Simulation summary

Calculations on rhombohedral NaLiNb2O6 (R3) with PBEsol yield a volume of 11.4 Å³/atom.
Calculations on tetragonal IrPt3 (P4/mmm) with LDA (remark: doubtful) yield a mean Fermi velocity of 3.184 10⁵ m/s.
With PBEsol, we obtain for a substitutional Zn impurity at the B site (next to 3 N) in orthorhombic B4N3As (Pmm2) (1 in every 16 substituted) a density of states within about 0.4 eV of the Fermi level of 0.036 states/eV per atom.
With CHGNet 0.3.0 (machine-learned potential), we obtain for ZrN (P63/mmc) a volume of 12.2 Å³/atom. Measurements on ZrN (Fm-3m) find a volume of 11.99 Å³/atom (diffraction).